Cs2AgTlCl4F2 (space group I4/mmm)
functional: DFT (r2SCAN)
electron effective mass: 0.35 m_e

orthorhombic Cu2GeSe3 (space group Imm2)
functional: DFT (PBEsol)
volume: 21 Å³/atom
lab value: Cu2GeSe3 (Cc): volume 21.48 Å³/atom (293 K, diffraction)

TaS2 (space group R-3m)
functional: OFR2
density of states within about 0.2 eV of the Fermi level: 0.528 states/eV per atom
mean Fermi velocity: 5.045 10⁵ m/s

NaBaAs (space group F-43m)
functional: SCAN0
calculated smallest direct gap: 3.005 eV